Computed values

We ran HSE12s on ZrTi5Ga2O2 [Amm2] and found that its N(E) within ~0.2 eV of E<sub>F</sub> is 0.438 states/eV per atom.
When HfTaAl [P63/mmc] (on the lattice of HfZrAl) is calculated with TPSS (remark: doubtful), the N(E) within ~0.2 eV of E<sub>F</sub> is 0.480 states/eV per atom.
We ran DFT (PBEsol) on fluorite-type AmO<sub>2</sub> (+1.5% (001) biaxial strain) (remark: doubtful) and found that its N(E) within ~0.2 eV of E<sub>F</sub> is 0.982 states/eV per atom, its average Fermi velocity is 1.860 10⁵ m/s and its DOS spin polarization near E<sub>F</sub> is 100 %.
We ran DFT (PBEsol) on BaCuOH [No. 129] and found that its N(E) within ~0.2 eV of E<sub>F</sub> is 0.095 states/eV per atom.
When VRuCoIn [P4mm] is calculated with DFT (r2SCAN), the N(E) within ~0.2 eV of E<sub>F</sub> is 0.550 states/eV per atom, the average Fermi velocity is 2.063 10⁵ m/s, the DOS spin polarization near E<sub>F</sub> is 79.88 %, the Voigt–Reuss–Hill shear modulus is 89.00 GPa, the polycrystalline Young's modulus (Hill) is 229.0 GPa and the C<sub>11</sub> is 306.3 GPa.
We ran PBEsol+SOC on RhPt<sub>4</sub>CrP [No. 123] and found that its N(E) within ~0.2 eV of E<sub>F</sub> is 1.011 states/eV per atom, its highest spin magnetic moment among all atomic sites is 2.591 μB and its largest single-atom μ<sub>orb</sub> (magnitude) is 0.115 μB.
We ran AM05 on bcc Mo (+2.4% strain applied along the [001] axis) and found that its N(E) within ~0.2 eV of E<sub>F</sub> is 0.625 states/eV per atom, its average Fermi velocity is 7.915 10⁵ m/s and its uniaxial stress (tension positive) is 9.667 GPa.
We ran hybrid DFT (HSE06) on Ti2TaSn [P42/mmc] (+1% biaxial strain in the (001) plane) and found that its N(E) within ~0.2 eV of E<sub>F</sub> is 1.325 states/eV per atom, its strain energy per atom is 2.477 meV per atom and its average in-plane stress (tensile positive) is 2.075 GPa.
When C40 VSi<sub>2</sub> (+1% strain applied along the [0001] axis) is calculated with DFT (r2SCAN), the N(E) within ~0.2 eV of E<sub>F</sub> is 0.564 states/eV per atom, the strain energy per atom is 1.791 meV per atom and the uniaxial stress (tension positive) is 4.366 GPa.
We ran MS2 on Ni<sub>3</sub>MoGe<sub>2</sub>Si<sub>2</sub> [No. 38] and found that its N(E) within ~0.2 eV of E<sub>F</sub> is 0.560 states/eV per atom.
When InCr<sub>6</sub>P [No. 200] is calculated with vdW-DF-cx, the N(E) within ~0.2 eV of E<sub>F</sub> is 0.762 states/eV per atom.
We ran DFT-LDA on Sn<sub>2</sub>Mo<sub>2</sub>C [No. 194] and found that its N(E) within ~0.2 eV of E<sub>F</sub> is 0.504 states/eV per atom.
We ran vdW-DF3-opt2 on tetra-auricupride (CuAu) (+0.8% strain applied along the [110] axis) and found that its N(E) within ~0.2 eV of E<sub>F</sub> is 0.303 states/eV per atom, its strain energy per atom is 0.170 meV per atom and its uniaxial stress (tension positive) is 0.517 GPa.
When Cr3Ir [Pm-3n] (+3% biaxial strain in the (001) plane) is calculated with AM05, the N(E) within ~0.2 eV of E<sub>F</sub> is 1.533 states/eV per atom, the strain energy per atom is 35.14 meV per atom and the average in-plane stress (tensile positive) is 14.60 GPa.
When Fe [No. 225] is calculated with DFT (PBEsol), the N(E) within ~0.2 eV of E<sub>F</sub> is 1.633 states/eV per atom, the average Fermi velocity is 3.770 10⁵ m/s, the DOS spin polarization near E<sub>F</sub> is -8.82 %, the Voigt–Reuss–Hill shear modulus is 188.6 GPa, the polycrystalline Young's modulus (Hill) is 467.1 GPa and the C<sub>11</sub> is 451.8 GPa. As measured, Fe (Im-3m) has a shear modulus of 82 GPa (polycrystal, electrolytic) and a Young's modulus of 210 GPa (welded).
When MoTi<sub>3</sub> [No. 63] is calculated with DFT-LDA (remark: doubtful: the average over energy may be far from the value at the Fermi level itself, and can even change the other way), the N(E) within ~0.2 eV of E<sub>F</sub> is 1.466 states/eV per atom.
We ran DFT (PBEsol) on ZnN [No. 216] (fixed CoN cell) and found that its N(E) within ~0.2 eV of E<sub>F</sub> is 0.595 states/eV per atom and its average Fermi velocity is 5.556 10⁵ m/s.
We ran MS-B86bl on W<sub>5</sub>V<sub>3</sub> [No. 229] and found that its N(E) within ~0.2 eV of E<sub>F</sub> is 0.546 states/eV per atom.
When AuUP<sub>2</sub> [No. 139] is calculated with hybrid DFT (HSE06), the N(E) within ~0.2 eV of E<sub>F</sub> is 0.256 states/eV per atom and the DOS spin polarization near E<sub>F</sub> is 17.53 %.
We ran r²SCAN-L on InFeSc<sub>3</sub> [No. 221] and found that its N(E) within ~0.2 eV of E<sub>F</sub> is 0.834 states/eV per atom.
We ran DFT (PBEsol) on Zn<sub>4</sub>Ru<sub>2</sub>Y<sub>3</sub> [No. 12] (+1% (001) biaxial strain) and found that its N(E) within ~0.2 eV of E<sub>F</sub> is 0.558 states/eV per atom, its strain energy per atom is 1.423 meV per atom and its average in-plane stress (tensile positive) is 1.221 GPa.
We ran HISS on Cu<sub>2</sub>AgSb<sub>4</sub> [No. 166] (remark: doubtful) and found that its N(E) within ~0.2 eV of E<sub>F</sub> is 0.394 states/eV per atom.
We ran SCAN on CoHf<sub>2</sub> [No. 140] and found that its N(E) within ~0.2 eV of E<sub>F</sub> is 0.949 states/eV per atom.
We ran LDA (VWN) on Hg7Cu [Fmmm] and found that its N(E) within ~0.2 eV of E<sub>F</sub> is 0.331 states/eV per atom.
We ran hybrid DFT (HSE06) on delta-Ni<sub>2</sub>Al<sub>3</sub> (+1.5% [1-100]/[0001] shear strain) and found that its N(E) within ~0.2 eV of E<sub>F</sub> is 0.203 states/eV per atom.
We ran DFT (PBEsol) on GaGeBi<sub>2</sub> [No. 225] (remark: doubtful) and found that its N(E) within ~0.2 eV of E<sub>F</sub> is 0.601 states/eV per atom and its average Fermi velocity is 9.837 10⁵ m/s.
We ran DFT (PBEsol) on PtCo<sub>4</sub>W [No. 216] and found that its N(E) within ~0.2 eV of E<sub>F</sub> is 1.477 states/eV per atom, its DOS spin polarization near E<sub>F</sub> is -57.06 %, its Voigt–Reuss–Hill shear modulus is 137.1 GPa, its polycrystalline Young's modulus (Hill) is 354.7 GPa, its C<sub>11</sub> is 468.0 GPa and its C<sub>12</sub> is 196.3 GPa.
We ran DFT (r2SCAN) on NbS [P-6m2] and found that its N(E) within ~0.2 eV of E<sub>F</sub> is 0.604 states/eV per atom and its average Fermi velocity is 5.723 10⁵ m/s.
We ran DFT-LDA on Mn5Fe4Rh [P4/mmm] and found that its N(E) within ~0.2 eV of E<sub>F</sub> is 1.273 states/eV per atom, its DOS spin polarization near E<sub>F</sub> is 53.50 % and its highest spin magnetic moment among all atomic sites is 2.312 μB.
We ran DFT (r2SCAN) on AlZr<sub>2</sub>O [No. 194] (fixed Ti<sub>2</sub>AlO cell) and found that its N(E) within ~0.2 eV of E<sub>F</sub> is 0.457 states/eV per atom, its Voigt–Reuss–Hill shear modulus is 126.5 GPa, its polycrystalline Young's modulus (Hill) is 336.6 GPa, its C<sub>11</sub> is 433.7 GPa, its C<sub>12</sub> is 228.3 GPa and its C<sub>13</sub> is 303.1 GPa.
We ran LDA (VWN) on InCuPd<sub>4</sub> [No. 216] and found that its N(E) within ~0.2 eV of E<sub>F</sub> is 0.619 states/eV per atom.
We ran DFT-LDA on fcc Ni (-1.5% strain applied along the [111] axis) and found that its N(E) within ~0.2 eV of E<sub>F</sub> is 1.743 states/eV per atom, its average Fermi velocity is 2.734 10⁵ m/s, its DOS spin polarization near E<sub>F</sub> is -78.70 % and its highest spin magnetic moment among all atomic sites is 0.599 μB. Measurements on unstrained Ni (Fm-3m) find an ordered moment of 0.6 μB (for Ni, reduced to saturation at 0 K).